Simulation summary

HSE06@PBE gives a sheet of MoSSe (remark: doubtful) a CBM depth below vacuum of 3.88 eV.

PBE gives TiAu (Pm$\bar{3}$m, cubic) (same cell size and shape as TiZn) a mean NN distance of 2.724 Å and a mean bond length between the Au site and its 8 nearest neighbours of 2.724 Å.

MACE-MPA-0 (machine-learned potential) predicts that CdZnGeO4 (Imma) has a compression modulus of 134 GPa.

PBE gives NiAs-type MoN (P63/mmc) (remark: doubtful) a Fermi velocity averaged over the Fermi surface of 3.463 10⁵ m/s.

PBE gives Mn$_2$HgCd (Fm$\bar{3}$m, cubic) (uniaxial ε_[111] = +2.4%, ε$_⊥$ = 0) a magnetization M of 0.00 μB/atom.

PBE predicts that Ti4CN3 (R-3m) (-3% biaxial strain in the (0001) plane) has an out-of-plane strain ε$_⊥$ for the (0001) orientation of 1.862 %.

PET-OMat-S (machine-learned potential) gives Ti$_4$Pt$_3$CoSi$_8$ (Pm, monoclinic) a G$_H$ of 46.03 GPa and a Hill-averaged Young's modulus of 124.0 GPa.

PBEsol gives Co$_3$Ni$_2$Si$_{10}$ (R$\bar{3}$m, rhombohedral) an electronic density of states near the Fermi level (within about 0.4 eV) of 0.208 states/eV per atom.

PBE+U predicts that C2/c FeSiO$_3$ clinopyroxene has a largest single-site spin moment (m$_{max}$) of 3.770 Bohr magnetons.

PBE predicts that Ge$_3$SiO$_8$ (C2, monoclinic) ((010)-plane biaxial strain: -1.6%) has an electron effective mass of 0.51 m_0.

PET-MAD-S 1.6 (machine-learned potential) gives KNi2Se2 (I4/mmm) (-2% biaxial strain in the (001) plane) a mean atomic volume of 19.8 Å3/atom. Experiment gives unstrained KNi2Se2 (I4/mmm) a volume of 20.49 Å³/atom (diffraction).

PBE gives Na$_2$BaMgPNO$_8$ (P3, trigonal) (+1.2% axial strain in the [11$\bar{2}$0] direction) a computed electronic band gap of 4.36 eV.

RPBE predicts that a sheet of MoSe2 has a CBM depth below vacuum of 3.86 eV.

PBE predicts that Cs$_2$HBr (P4/mmm, tetragonal) has a lowest zone-center optical phonon frequency (negative if imaginary) of 24.16 cm^-1, a mean high-frequency relative permittivity of 3.167, a long-wavelength refractive index n$_∞$ averaged over polarisation directions of 1.780 and an optical birefringence (extraordinary minus ordinary) of 0.003.

PBE+U gives K2Na4MnO5 (Cmcm) a computed k-mesh bandgap (can be wider than the actual bandgap, values under 0.1 eV given as 0) of 0.73 eV.

PBEsol gives monoclinic NaOH (P21/m) (+2.25% biaxial strain in the (010) plane) a mean atomic volume of 10.7 Å3/atom. As measured, unstrained NaOH (P21/m) has a volume of 10.98 Å³/atom (diffraction).

r2SCAN gives Y$_4$AsO$_4$Cl (P2/m, monoclinic) (-0.5% axial strain in the [010] direction) (remark: doubtful) a harmonic average of the effective mass of holes over crystal directions of 0.701 m_0.

r2SCAN predicts that MgZnO2 (R-3m) has a G$_H$ of 91.72 GPa, a Hill-averaged Young's modulus of 235.0 GPa and a ΔE relative to Pmn21 of -2.22 meV per atom.

PBE+U predicts that BaLaFe$_4$O$_7$ (P6$_3$mc, hexagonal) has a mean atomic volume of 15.8 Å3/atom.

PBEsol predicts that SnSi$_2$ (P3m1, trigonal) has a ΔH$_f$ of 0.13 eV per atom.

PBE predicts that cubic perovskite CaTiO$_3$ (P = 3 GPa) has a mean atomic volume of 11.6 Å3/atom. In the lab, CaTiO3 (Pnma) at ambient pressure shows a volume of 11.18 Å³/atom (298 K, diffraction).

PBEsol predicts that Ga$_4$Sb$_3$N (P$\bar{4}$3m, cubic) has a mean atomic volume of 23.3 Å3/atom.

revTPSS gives CsTlTiF$_6$ (P3m1, trigonal) (remark: doubtful) a harmonic average of the effective mass of holes over crystal directions of 2.748 m_0.

RPBE gives orthorhombic KNbO$_3$ (relaxed from orthorhombic Amm2) a ΔE relative to Pm$\bar{3}$m of -31.40 meV per atom.

PBE+U gives RbMn$_3$As$_5$O$_{19}$ (Cm, monoclinic) a magnetization M of 0.32 μB/atom.

PBEsol predicts that AgCuAl$_2$ (P$\bar{6}$m2, hexagonal) ((10$\bar{1}$0)-plane biaxial strain: +1%) has a mean atomic volume of 14.9 Å3/atom.

HSE06@PBE gives Ba$_3$ZrHf$_2$O$_9$ (P4/mmm, tetragonal) (-3% axial strain in the [001] direction) a computed smallest direct gap of 5.254 eV.

revPBE gives TiSe (P6$_3$/mmc, hexagonal) an electronic density of states near the Fermi level (within about 0.2 eV) of 0.674 states/eV per atom and a Fermi velocity averaged over the Fermi surface of 2.452 10⁵ m/s.

PET-OMat-S+D3(BJ) (machine-learned potential) predicts that hexagonal InN has a second-order elastic constant C$_{44}$ of 54.56 GPa, an isotropic Poisson ratio (VRH) of 0.304, a hardness (Vickers, empirical estimate) of 8.753 GPa, a longitudinal acoustic velocity (polycrystalline average) of 5.511 km s⁻¹, a speed of sound (shear waves, polycrystal) of 2.922 km s⁻¹ and a θ$_D$ from elastic constants of 387.8 K. In experiments on InN (P63mc), the Vickers hardness is 11.2 GPa and the Debye temperature is 660 K (298 K). In experiments on InN (P63mc), the C44 is 55 GPa (film, grazing-incidence inelastic x-ray scattering).

AM05 gives MnFeAl$_2$Sn$_2$ (P$\bar{4}$m2, tetragonal) ((001)-plane biaxial strain: -2.4%) an electronic density of states near the Fermi level (within about 0.2 eV) of 0.736 states/eV per atom, an electron spin polarization in an energy window around E$_F$ of -53.60 %, a largest single-site spin moment (m$_{max}$) of 1.956 Bohr magnetons, a total energy per atom referenced to zero strain of 13.64 meV per atom and an avg. in-plane stress (+ = tension) of -5.822 GPa.

rSCAN predicts that TiMoS4 (P-6m2) (-1.5% uniaxial strain along [1-100]) (remark: doubtful) has an electronic density of states near the Fermi level (within about 0.2 eV) of 0.130 states/eV per atom.

PBE predicts that CrNiAs (P$\bar{6}$2m, hexagonal) ((0001)-plane biaxial strain: -3.6%) (remark: doubtful) has an electronic density of states near the Fermi level (within about 0.2 eV) of 0.556 states/eV per atom and a total energy per atom referenced to zero strain of 22.83 meV per atom.